## scheelite-type CaWO<sub>4</sub>, at 3 GPa
PET-OMat-S (machine-learned potential) results
remark: without LO-TO splitting
maximum zone-center phonon frequency (no LO-TO splitting): 863 cm^-1
observed: CaWO4 (scheelite, I41/a) at ambient pressure: highest zone-centre phonon = 912 cm⁻¹ (single crystal, Raman, Ag mode)

## Gd3CuAg2O6 [C2/m]
DFT-HSE06 results
bulk modulus B: 112 GPa

## NiAs-type NbS, under biaxial strain of +3% in the (10-10) plane
MACE-MPA-0 (machine-learned potential) results
frequency of the lowest Γ-point optical mode (negative values denote imaginary frequencies): 89.67 cm^-1

## NaH<sub>2</sub>N [Pmmn]
r2SCAN+D4 results
V/N: 9 Å3/atom
observed: NaH2N (Fddd): volume = 11.79 Å³/atom (diffraction)

## MnCu [P4/mmm]
HISS results
net magnetization: 0.0 μ_B/atom

## Cu<sub>6</sub>In<sub>2</sub>N [Fm-3m], in the unit cell of Ni<sub>6</sub>In<sub>2</sub>N
HISS results
density of electronic states g(E) within roughly 0.2 eV on either side of the Fermi level: 0.333 states/eV per atom

## AcAgOSe [P4/nmm], under biaxial strain of +1.5% in the (110) plane
r2SCAN+D3(BJ) results
E(ε) − E(0): 3.517 meV/atom
average of the two in-plane principal stresses (tension taken as positive): 1.750 GPa

## Pd<sub>8</sub>Ga [I4/mmm]
PBEsol+DMFT results
largest long-lived d-shell local moment in the paramagnetic state: 0.078 μ_B
largest equal-time local magnetic moment of any d shell: 0.710 μ_B
quasiparticle mass enhancement: 1.155

## SmAs2O4Br [P4/mmm]
DFT-PBEsol results
formation energy: -1.7 eV/atom

## ScGaN<sub>2</sub> [Pmc2<sub>1</sub>]
PET-MAD-S 1.6 (machine-learned potential) results
V/N: 13 Å3/atom

## YScIn<sub>2</sub>N<sub>4</sub> [I-4m2], under biaxial strain of +3% in the (001) plane
SevenNet-l3i5 (machine-learned potential) results
V/N: 14 Å3/atom

## BSb [R-3m]
OFR2 results
density of electronic states g(E) within roughly 0.2 eV on either side of the Fermi level: 0.047 states/eV per atom

## SnCGeSi<sub>5</sub> [Pmm2]
DFT-HSE06 results
empirical Vickers hardness estimate: 9.698 GPa
v<sub>L</sub> (polycrystal): 6.924 km/s
transverse acoustic velocity v<sub>T</sub> in polycrystalline form: 4.137 km/s
Debye characteristic temperature from elastic data: 510.7 K

## NaGaPH [P3m1]
PET-MAD-S 1.6 (machine-learned potential) results
formation energy: -0.4 eV/atom

## KHBr<sub>2</sub> [I4/mcm]
DFT-r2SCAN results
hole conductivity effective mass (directional harmonic mean): 1.069 m₀

## AlO [I4/mmm]
DFT-HSE06 results
V/N: 13 Å3/atom